pyrite-type PdSb2 / linear response in PBEsol / electron-phonon coupling constant λ: 0.29
Zn3MgO4 (Cm) / r2SCANh / V/N: 11.7 A^3/atom
Sc2Ba2O5 (Pbam) / DFT-r2SCAN / B_0: 108 GPa
Ca3Nb4O12F2 (R-3m) / DFT-r2SCAN / V/N: 13.5 A^3/atom [experimental value: Ca3Nb4O12F2 (P4332): volume 13.59 Å³/atom (diffraction)]
BiLi3O4 (P2/c) / DFT-r2SCAN / ΔH_f: -1.67 eV per atom
MoRbSbO6 (Ima2) / DFT-HSE06 / theoretical smallest valence-to-conduction band separation at the same k-point: 3.95 eV / theoretical fundamental gap including spin–orbit effects: 3.91 eV
Mg5SeS4 (R-3m) / DFT-HSE06 / theoretical band gap: 2.95 eV
V4W3Al (Pmmm) / DFT-PBEsol / theoretical band gap: 0.00 eV
In2SrAs2 (P6_3/mmc) / r2SCAN+rVV10 / V/N: 28.1 A^3/atom
rhombohedral LaOF / DFT-r2SCAN / V/N: 15.9 A^3/atom [experimental value: volume 15.96 Å³/atom (diffraction)]
Co15Mn2La2 (R-3m) / DFT-r2SCAN / ρ: 8.27 g/cm3 / decomposition energy (negative if stable): 41 meV atom⁻¹ / energy of cohesion: 4.49 eV per atom / electronic density of states at the Fermi level N(E_F): 0.58 per eV per atom
Mn2Tl2O7 (Fd-3m) / DFT-r2SCAN / V/N: 11.1 A^3/atom
TaNaSiO5 (C2/c) / DD-RSH-CAM with spin-orbit coupling / theoretical DD-RSH-CAM minimum direct gap minus fundamental gap: 0.00 eV
CuNdOTe (P4/nmm), temperature: 300 / DFT-HSE06 / HSE06 BTE lattice thermal conductivity κ_L in the best-conducting direction at 300 K: 2.28 W/m-K / average isotopically pure lattice thermal conductivity at 300 K (BTE, HSE06): 1.78 W/m-K / Γ_4ph/Γ_total of heat-carrying modes (300 K, BTE, HSE06): 22.4 % / phonon mean free path at 50% cumulative lattice thermal conductivity at 300 K (BTE, HSE06): 3.5 nm / BTE-calculated a-axis lattice thermal conductivity κ_L at T = 300 K at the HSE06 level: 2.28 W/m-K / κ_ph,b (300 K, HSE06 BTE): 2.28 W/m-K
Sc3SeS2 (Immm) / DFT-PBEsol / V/N: 17.9 A^3/atom
HgMg3Li (Cmcm) / DFT-r2SCAN / median-to-maximum ratio of the plasma frequencies along the three principal axes: 0.97 / α_sol (flat surface): 29 % / visible light transmittance of a film 200 nm thick: 0.00 % / −ε_1/ε_2 at 555 nm: 0.77 / power reflection coefficient at 555 nm: 73 % / reflectance difference between polarizations at 555 nm: 8 points
Ni3Ca2O8 (C2/m) / DFT-r2SCAN / shear modulus μ: 61 GPa / tensile modulus: 160 GPa
AlInN2 (Pna2_1) / r2SCANh / high-frequency dielectric constant ε_∞: 5.21 / frequency of the lowest Γ-point optical mode: 112 1/cm / highest zone-centre vibrational frequency including the LO shift: 814 1/cm
KAsO3 (P-1) / DFT-r2SCAN / shear modulus μ: 10 GPa / tensile modulus: 27 GPa
Nd2Co2Al (Immm) / DFT-PBEsol (remark: 4f moments left out) / magnetization M: 0.00 μB/atom
Ca3Ni4Si4 (Immm) / r2SCAN, with independent particles / extinction coefficient κ of the film at a wavelength of 193 nm: 1.60 / film refractive index at 193 nm: 1.65 / layer thickness d (OD = 3, λ = 193 nm): 68 nm
V3Ti2Li3O10 (P-1) / r2SCAN+U / magnetization M: 0.00 μB/atom
Cd9Ru4La11 (Cmmm), (110) surface / DFT-r2SCAN / surface formation energy: 0.77 J/m2
Pt2Ti (Immm) / DFT-r2SCAN / V/N: 15.2 A^3/atom
Fe3Mn2Ge (P6_3/mmc) / DFT-r2SCAN / V/N: 13.2 A^3/atom
BiPb2Ba3O9 (P-1) / r2SCAN, from the Fermi surface / average unscreened plasma frequency: 2.85 eV
monoclinic VLiO3 (C2/c) / DFT-r2SCAN / ΔH_f: -2.53 eV per atom
PbRbAsO4 (Pnma) / r2SCAN+rVV10 / V/N: 16.8 A^3/atom
SrZnFeP2O8 (P-1) / r2SCAN+U (remark: without scattering by spins) / κ_L along a at 300 K (BTE, r2SCAN+U): 2.52 W/m-K / κ_lat,b (300 K, BTE, r²SCAN+U): 2.31 W/m-K / phonon thermal conductivity in the c direction at 300 K from the BTE with r2SCAN+U force constants: 2.21 W/m-K / maximum directional κ_L at 300 K from the r2SCAN+U phonon Boltzmann transport equation: 2.57 W/m-K / average lattice thermal conductivity of the isotopically pure crystal at 300 K (BTE, r2SCAN+U): 2.33 W/m-K
RbPO3 (P2_1/c) / HSE06 with spin-orbit coupling where it matters, at 300 K / HSE06 density-of-states hole mass m_dh: 12.12 m_0
CoBaTeO6 (P312) / r2SCAN+U / magnetization M: 0.00 μB/atom
Ni4ErP2 (P4_2/mnm) / DFT-r2SCAN / shear modulus μ: 85 GPa / tensile modulus: 222 GPa